CuC$_2$N$_2$S$_2$ (space group C2/m, monoclinic) by HSE06 hybrid DFT -> maximum atom-resolved spin moment 0.672 Bohr magnetons [observed: CuC2N2S2 (triclinic chain structure, P-1): ordered moment 0.3 μB (for Cu, 1.4 K, powder neutron diffraction)]
Ba2ZrPtO6 (space group Fm-3m) by DFT (PBEsol) -> calculated direct band gap 1.670 eV
ScTlS$_2$ (space group R-3m, rhombohedral) by HSE03 -> calculated direct band gap 2.400 eV
Ti3Cu4Sn2 (space group P-62m) by DFT-LDA -> ΔE$_f$ -0.16 eV atom⁻¹
cubic BaFeO$_3$ (space group Pm-3m, cubic) by PBEsol+U -> frequency of the lowest Γ-point optical mode (negative values denote imaginary frequencies) 171.3 cm^-1
ThTlInF$_6$ (space group P-6, hexagonal) by r2SCAN meta-GGA -> volume 17.4 A^3/atom
InSnSb$_2$ (space group Cmmm, orthorhombic) by HSE06 hybrid DFT -> ΔE$_f$ 0.06 eV atom⁻¹
Ti$_4$W$_3$Al (space group Pmmm, orthorhombic) by DFT (PBEsol) -> frequency of the lowest Γ-point optical mode (negative values denote imaginary frequencies) 74.97 cm^-1, electron-phonon coupling parameter 0.773, electron mean free path λ (300 K) 2.826 nm